| crystal | space group | method | cell volume per atom [Å³/atom] | observed |
|---|---|---|---|---|
| Sn3I4Br2 | Fdd2 | r²SCAN | 43 | - |
| Mn₃Rh₂AuHg₂ | Pmm2 | r²SCAN | 17 | - |
| RbK₂BiSe₃ | P2₁3 | r2SCAN+rVV10 | 34 | - |
| Ba₆PdCu | P3̄1c | r²SCAN | 52 | - |
| Be₁₁Al₂Si₁₁P₂₄ | P1 | LAK | 17 | - |
| W₆TeI₁₀ | R32 | r2SCAN+rVV10 | 35 | - |
| YBi₂O₄Cl | P4/mmm | HSE06 | 17 | volume = 16.46 Å³/atom (diffraction) |
| Ag₈ZnAl₇O₁₆ | R3̄m | r²SCAN | 11 | - |